1. Sb2STe2 in P2/m: r²SCAN+D3(BJ) cell volume per atom 30.0 Å³ per atom
2. SrBiPO₆ in P312: DFT-r2SCAN cell volume per atom 13.5 Å³ per atom
3. CsOsF6 in R-3m: DFT-r2SCAN cell volume per atom 18.4 Å³ per atom
4. α-BiF₃: BLYP+D3 cell volume per atom 12.7 Å³ per atom; vs lab value: volume = 12.09 Å³/atom (295 K, diffraction)
5. CH₄N₂S in P2₁/c, at a pressure of 4 GPa: HSE06+D3 cell volume per atom 9.8 Å³ per atom; vs lab value: CH4N2S (P21/c) at ambient pressure: volume = 11.88 Å³/atom (diffraction)
6. Cs₂RbKCd₄Sb₄ in C2/m, at a pressure of 2 GPa: DFT-PBEsol cell volume per atom 34.0 Å³ per atom
7. Mn4PtPdNi2 in Cmmm, at 10 GPa: PET-OMat-S (machine-learned potential) cell volume per atom 11.6 Å³ per atom
8. Nb₂GaC (niobium gallium carbide) in R3̄m: DFT-PBEsol cell volume per atom 14.3 Å³ per atom
9. LiLa₂AuO₂S₂ in P4̄m2: DFT-PBEsol cell volume per atom 17.4 Å³ per atom
10. C₁₄H₈S₂ in P2₁/c: r²SCAN+D3(BJ) (remark: doubtful: the cell isn't fully relaxed) cell volume per atom 10.8 Å³ per atom
11. Mn₂GeSe₄ in I4̄2m, -0.8% [001] uniaxial strain: DFT-PBEsol cell volume per atom 24.0 Å³ per atom; vs lab value: unstrained Mn2GeSe4 (Pnma): volume = 23.35 Å³/atom (diffraction)
12. Hf₄Ti₂SiGe₃ in Amm2, +2.4% [100] uniaxial strain: SOGGA cell volume per atom 17.4 Å³ per atom
13. Ni₂AuSn₄ intermetallic in R3̄m, at a pressure of 16 GPa: DFT-r2SCAN cell volume per atom 17.6 Å³ per atom
14. BaSr₂Ti₃O₉ (barium strontium titanium oxide) in P3̄m1, +2.4% [112̄0] uniaxial strain: DFT-PBEsol cell volume per atom 12.2 Å³ per atom
15. Bi₄As₂S₃ in P3̄m1: SevenNet-l3i5+D3(BJ) (machine-learned potential) cell volume per atom 25.3 Å³ per atom
16. Ca₂Ir₂Al intermetallic in Immm, -1.5% [001] uniaxial strain: DFT-PBEsol cell volume per atom 19.9 Å³ per atom